With PBEsol, we obtain for CoPt2Ni9 in P4/mmm a density of electronic states g(E) within roughly 0.4 eV on either side of the Fermi level of 1.448 states/eV per atom, a spin polarisation of the electronic states near the Fermi level of -56.81 % and a maximum site-projected spin moment of 1.791 μB.

With rVV10, we obtain for FeBN2 in P-6m2 an atomic volume of 11.2 Å³/atom.

With HSE06@PBE, we obtain for monoclinic Ga3P2N in Cc, no. 9 a theoretical smallest valence-to-conduction band gap at the same k-point of 1.723 eV.

Calculations on Sn5Ge5Si2 in Cm with PBE yield a density of electronic states g(E) within roughly 0.4 eV on either side of the Fermi level of 0.109 states/eV per atom.

With PET-MAD-S 1.6 (machine-learned potential), we obtain for orthorhombic SrIrCd4 in Pmma, no. 51 (biaxial ε_∥ = +1.5%, (001) plane) a strain energy of 2.300 meV/atom and a mean in-plane stress (negative in compression) of 1.001 GPa.

With PBEsol+D3(BJ), we obtain for trigonal MgCdPI in P3m1, no. 156 (biaxial ε_∥ = -0.5%, (0001) plane) a strain energy of 0.514 meV/atom and a mean in-plane stress (negative in compression) of -0.609 GPa.

With PBE+D4, we obtain for wurtzite CuI a polycrystalline shear modulus in the Voigt-Reuss-Hill approximation of 14.68 GPa, a VRH-averaged elastic modulus E of 39.64 GPa, an elastic stiffness constant C11 of 64.18 GPa, an elastic stiffness constant C12 of 38.95 GPa and an elastic stiffness constant C13 of 27.21 GPa.

Calculations on ZnS in R3m (at 12 GPa) with PBEsol yield an atomic volume of 17.1 Å³/atom. Experimentally, ZnS (15-layer polytype, R3m) at ambient pressure has a volume of 19.85 Å³/atom (diffraction).